* K4Mn3F10 in I4/mmm: HSE06 theoretical band gap 4.97 eV
* SrMo6Se4S4 in No. 1: r2SCAN theoretical band gap 0.00 eV
* LaZn3P3 in P63/m: HSE06 theoretical band gap 1.08 eV; vs experimental value: LaZn3P3 (hexagonal ScAl3C3-type, P63/mmc): band gap = 0.4 eV (powder, UV-Vis diffuse reflectance)
* Hf5S8 in No. 12: HSE06 theoretical band gap 0.00 eV